Li3CuBeS3 in Cm was studied in HSE06, where its theoretical band gap equals 3.39 eV.
Within HSE06, Li2AgSiO4 in C2/c is found to have a theoretical band gap of 1.99 eV.
MgFe3Al2 in P-3m1, trigonal was studied in r²SCAN, where its theoretical band gap equals 0.00 eV.
Within HSE06, Cu2GeSb2S6 in I-42m, tetragonal is found to have a theoretical band gap of 1.66 eV.
Within r²SCAN, Mn3Co2Ge5 in P212121, orthorhombic is found to have a theoretical band gap of 0.00 eV.
Ba2Cu2Se3 in P21/m, monoclinic was studied in r²SCAN, where its theoretical band gap equals 0.69 eV.
NiPd11Tl4H3 in P4mm, tetragonal was studied in r²SCAN, where its theoretical band gap equals 0.00 eV.
Cu15O12(AsO4)2 in C2/m was studied in HSE06, where its theoretical band gap equals 1.40 eV.
TiV3N4 in Cmmm, orthorhombic (NM calculation) was studied in r²SCAN, where its theoretical band gap equals 0.00 eV.
Within r2SCAN+U+rVV10, BiCuNi2O6 in Cmmm is found to have a theoretical band gap of 0.18 eV.
Pb2ScOsO6 in C2/m, monoclinic was studied in HSE06, where its theoretical band gap equals 1.50 eV.
Th3Ni3Bi4 in I-43d, cubic was studied in HSEsol, where its theoretical band gap equals 0.98 eV.
KTlBiF6 in P21/c was studied in r²SCAN, where its theoretical band gap equals 1.96 eV.
Within HSE06, BaSrLa4Re8O24 in Pm, monoclinic is found to have a theoretical band gap of 2.32 eV.
Within HSE06, Cu10In4Ga5AlS20 in I-4, tetragonal is found to have a theoretical band gap of 1.82 eV.
Mg3InN3 in P2/m, monoclinic was studied in r²SCAN, where its theoretical band gap equals 1.34 eV.
Within r²SCAN, LiBSe2O8 in P-4, tetragonal is found to have a theoretical band gap of 4.67 eV.
RuSiO4 in C2 was studied in r²SCAN, where its theoretical band gap equals 0.00 eV.
FeGa3O6 in P-6m2, hexagonal was studied in HSE06, where its theoretical band gap equals 3.08 eV. Experimentally, Ga1.5Fe0.5O3 (alloy, C2/m) has a band gap of 2.78 eV (film, doped, optical transmission).
Within HSE06, CuHg2NiO4 in P2/c is found to have a theoretical band gap of 1.82 eV.
Within DD-r2SCANH with spin-orbit coupling, Ca2SnS4 in Cmmm, orthorhombic is found to have a theoretical band gap of 2.65 eV. In experiments on Ca2SnS4 (orthorhombic), the band gap is 2.32 eV.
Within HSE06, PtTcO4 in I41md, tetragonal is found to have a theoretical band gap of 1.30 eV.
CuFeIn2O5 in P-6m2 was studied in r2SCAN+U, where its theoretical band gap equals 1.19 eV.
BaSr4Lu2Bi4O18 in P21, monoclinic was studied in r2SCANh, where its theoretical band gap equals 1.38 eV.
V3GeH in P42/mmc, tetragonal was studied in r²SCAN, where its theoretical band gap equals 0.00 eV.
Zr2(PO2F2)2(PO3F)(PO4)F in P21/m, monoclinic was studied in HSE06, where its theoretical band gap equals 6.37 eV.
Within r2SCAN+rVV10, ordered In0.5Al0.5Bi in Pna21, orthorhombic is found to have a theoretical band gap of 0.00 eV.
CdInSbTe in R3m, rhombohedral was studied in r2SCAN+rVV10, where its theoretical band gap equals 0.52 eV.
Within HSE06, CsCoO2 in P212121, orthorhombic is found to have a theoretical band gap of 3.32 eV.
Ta2Ni8Cu2Zn5Al3 in P-6m2, hexagonal was studied in r²SCAN, where its theoretical band gap equals 0.00 eV.
Cs3KLiInSn3 in Cc was studied in r²SCAN, where its theoretical band gap equals 1.04 eV.
Within r²SCAN, PdHf2O5 in P-1, triclinic (NM calculation) is found to have a theoretical band gap of 0.00 eV.